Within GLLB-SC, a sheet of arsenic mononitride (Cmc21) (3 layers) is found to have a calculated E_gap of 2.6 eV.
Within HSE06@PBE, Bi3SbSe2Te4 (Pm) is found to have a calculated E_gap of 0.3 eV.
In the lab, bulk ThTl3 (Pm-3m) shows a band gap of 0 eV (a metal, no gap). Within DFT (r2SCAN), the (111) surface of ThTl3 (Pm-3m) (11.0 Å film) is found to have a calculated E_gap of 0.0 eV.
Experiment gives SiO2 (phase not stated) a band gap of 9.2 eV. alpha-cristobalite silicon(IV) oxide (P41212) was studied in PBE+D3(BJ), where its calculated E_gap equals 5.6 eV.
BiSbTe3 (R3m) was studied in hybrid DFT (HSE06), where its calculated E_gap equals 0.3 eV.
Within WC, the (11-20) surface of LuScSbBi (R3m) (6.4 Å film) is found to have a calculated E_gap of 0.0 eV.
Experimentally, GeO2 (rutile, P42/mnm) has a band gap of 4.68 eV. Within DFT (r2SCAN), α-cristobalite GeO2 (P41212) is found to have a calculated E_gap of 4.2 eV.
Within DFT-PBEsol, the (101) surface of iron distannide (I4/mcm) (10.2 Å film) (remark: not the ground state) is found to have a calculated E_gap of 0.0 eV.
Within HSE06@PBE, the (11-20) surface of TlBaSiH (P3m1) (11.3 Å film) is found to have a calculated E_gap of 0.8 eV.
Within PBE+D4, rubidium bismuth fluoride (RbBiF4) (R-3m) is found to have a calculated E_gap of 4.7 eV.
Within revPBE, the (100) surface of WGeSi (I4mm) (9.9 Å film) is found to have a calculated E_gap of 0.0 eV.
Within HSEsol, the (11-20) surface of CuPt-ordered InP0.5As0.5 (R3m) (8.6 Å film) is found to have a calculated E_gap of 1.6 eV.
A sheet of W3S4Se2 (Cm) (2 layers) was studied in HSE06@PBE, where its calculated E_gap equals 1.7 eV.
B20 cobalt monosilicide was studied in r2SCAN0, where its calculated E_gap equals 0.0 eV.
In experiments on GeS (Pnma), the band gap is 1.6 eV (nanostructure, 60 layers, absorption edge). A sheet of orthorhombic germanium(II) sulfide (3 layers) was studied in PBE0@PBE, where its calculated E_gap equals 2.6 eV.
Within HSEsol, ordered Sn0.5Si0.5 (Cmc21) is found to have a calculated E_gap of 0.7 eV.